Net moment: calculated and measured

CeCo2As2 (I4/mmm): expt.: 0.2 μB (saturation moment per atom, single crystal, 2 K, magnetization against field) | calculated: DFT-r2SCAN 0.292 μB/atom
half-Heusler MnPtSn: expt.: 1.14 μB/atom; 1.17 μB (saturation moment per atom, ground state) | calculated: DFT-PBEsol 1.18 μB/atom; DFT-HSE06 1.442 μB/atom; DFT (LDA) 1.153 μB/atom
ErTiGe (P4/nmm): expt.: 2.767 μB (saturation moment per atom, polycrystal, in a saturating field, 2 K, magnetisation isotherm up to 7 T) | calculated: DFT-PBEsol 0.933 μB/atom; DFT-r2SCAN 1.159 μB/atom; DFT-HSE06 1.157 μB/atom
hexagonal MnCoGe (P63/mmc): expt.: 0.927 μB/atom | calculated: DFT-HSE06 1.593 μB/atom; DFT-r2SCAN 1.443 μB/atom; DFT-PBEsol 0.932 μB/atom
Fe4N (Pm-3m): expt.: 1.8 μB (saturation moment per atom); 1.78 μB (saturation moment per atom, 0 K, absolute saturation); 1.77 μB/atom (from magnetisation measurements); 1.772 μB (saturation moment per atom, powder, magnetization) | calculated: DFT-HSE06 2.195 μB/atom; DFT-PBE 1.986 μB/atom; DFT-r2SCAN 2.121 μB/atom
MnCoGa2 (Fm-3m): expt.: 0.335 μB (saturation moment per atom, 5 K, magnetometry) | calculated: DFT-PBE 0.924 μB/atom; DFT-PBEsol 0.372 μB/atom; DFT (LDA) 0.328 μB/atom
Sc2FeRh5B2 (P4/mbm): expt.: 0.33 μB (saturation moment per atom, ordered Ti3Co5B2 type, maximum measured value) | calculated: DFT-r2SCAN 0.475 μB/atom; DFT-PBE 0.424 μB/atom
FeCl2·2H2O (C2/m): expt.: 0.4722 μB (saturation moment per atom, in a saturating field, 4 K, static-field magnetization) | calculated: DFT-HSE06 0.444 μB/atom; DFT-PBEsol 0.444 μB/atom; DFT-r2SCAN 0.444 μB/atom